CsCdAsS3 (P21/c): theory against experiment

Volume
- calculated, r2SCAN+rVV10: 29.37 Å³/atom
- measured: 29.41 Å³/atom (296 K, diffraction)